Calculated properties

We ran PBE on wolframite nickel(II) tungstate and found that its maximum spin magnetic moment on a single atom is 1.555 μB. Experiment gives it an ordered moment of 2.25 μB (for Ni, by neutron diffraction, on a single crystal).

When Ga7NiBi4O18 (P2) is calculated with PBE+U, the maximum spin magnetic moment on a single atom is 1.250 μB.

We ran PBE on InV3N4 (Pm-3m) (remark: not the ground state) and found that its maximum spin magnetic moment on a single atom is 1.065 μB, its polycrystalline transverse sound velocity is 4.127 km/s and its Debye temperature from elastic wave velocities is 633.7 K.

When MnSiN2 (manganese silicon nitride) (Pna2_1) (ferromagnetically ordered) is calculated with PBEsol+U, the maximum spin magnetic moment on a single atom is 4.529 μB.

We ran PBEsol on CrNaSe2 (R-3m) (+1.5% [1-100] uniaxial strain, lateral dimensions fixed) and found that its maximum spin magnetic moment on a single atom is 2.806 μB, its strain energy is 1.316 meV/atom and its applied uniaxial stress (σ > 0 for tension) is 1.622 GPa. When unstrained CrNaSe2 (R-3m) is measured, the ordered moment is 2.3 μB (for Cr, neutron diffraction).

We ran r²SCAN on VAgLa4O8 (Cmmm) and found that its maximum spin magnetic moment on a single atom is 1.740 μB.

When Mo3TaS5Se3 (P3m1) ((0001) plane strained biaxially by +2%) is calculated with r2SCAN+D3(BJ) (remark: doubtful), the maximum spin magnetic moment on a single atom is 0.456 μB.

We ran PBEsol on double perovskite strontium copper tellurate ((001) plane strained biaxially by +1.6%) and found that its maximum spin magnetic moment on a single atom is 0.602 μB, its strain energy is 3.355 meV/atom and its mean biaxial stress (tension positive) is 2.592 GPa. Experiment gives unstrained Sr2CuTeO6 (tetragonal double perovskite, I4/m) an ordered moment of 0.69 μB (powder, for Cu, 1.5 K, neutron diffraction).

We ran PBEsol+U on ZnCr2O2Se2 (Cm) (spins alternating (010) planes) and found that its maximum spin magnetic moment on a single atom is 3.026 μB.

We ran PBE+U on Fe2Na2CsF7 (I4/mmm) and found that its maximum spin magnetic moment on a single atom is 3.760 μB.

We ran HSE06 on Zn3CuO4 (C2/m) and found that its maximum spin magnetic moment on a single atom is 0.734 μB.

When K3MoF6 (Fm-3m) (at 5 GPa) is calculated with HSE06@PBE, the maximum spin magnetic moment on a single atom is 2.440 μB.